Simulation summary

formula  symmetry  system  measured  theory  computed band gap [eV]
Nowotny–Juza lithium zinc nitride  -  -  band gap 1.91 eV (at an unstated temperature)  r²SCAN  1.07
RhAl₃  Pm-3n, no. 223  -  -  TPSS  0.00
Cd2Si2AsP3  C2  on the lattice of Cd2Ge2AsP3  -  GW (G₀W₀@HSE06)  2.21
KRb₃Mg₄Bi₄  I4mm, no. 107  -  -  PBEsol0  1.49
Ta₂VCrCo₂  C2/m, no. 12  -  -  r²SCAN  0.00
TaIrCoAl  R3m, no. 160  under biaxial strain of -3% in the (110) plane  -  MS1  0.22
Cu₂Al₂S₃Te  C2, no. 5  -  -  DSH  2.91
In₂BiSb  P-4m2, no. 115  -  -  HSE06  0.00
moissanite-6H (silicon carbide)  -  -  band gap 3.0 eV (6H, indirect)  DD-RSH-CAM  3.13
PbTiS₂Se₂  P3m1, no. 156  -  -  PBEsol+DMFT  0.00
Zr₃O  R-3c, no. 167  -  -  BEEF-vdW  0.00
Li₂TiTeO₆  R3, no. 146  -  Li2TiTeO6 (Pnn2): band gap 3.67 eV  RS-DDH+SOC  5.38
Au₃SnBi₂  I4/mmm, no. 139  -  -  HSE12s  0.00
KMgSb  P4/nmm  -  -  rSCAN  1.70
InAl₂Ga₂PAs₄  Cm, no. 8  -  -  PBEsol0  2.51
KNa₂H₃  Immm, no. 71  -  -  HSE06  4.07
CaRuRhAs₂  I-4m2, no. 119  -  -  r²SCAN  0.00
C₄S₆  P2₁/c, no. 14  -  -  GW (G₀W₀@HSE06)  3.18
ordered Si₀.₅Ge₀.₅  Pmma, no. 51  -  Si0.5Ge0.5 (alloy, amorphous): optical gap 1.43 eV (film, hydrogenated a-Si,Ge:H, about 50 at.% Ge, magnetron sputtered, Tauc plot)  HSE06  0.95
B₂NP  P-4m2, no. 115  -  -  LDA  1.04
Au3Ag2In  P-6m2  +2.25% shear strain between [11-20] and [0001]  -  r²SCAN  0.00
Pt₂Se₂ClF₃  P1, no. 1  -  -  DD-r²SCANH  2.78
Ag₃Y₆Al₂In  Immm, no. 71  -  -  rev-vdW-DF2  0.00
In4PN3  P-43m  -  -  PBEsol  0.00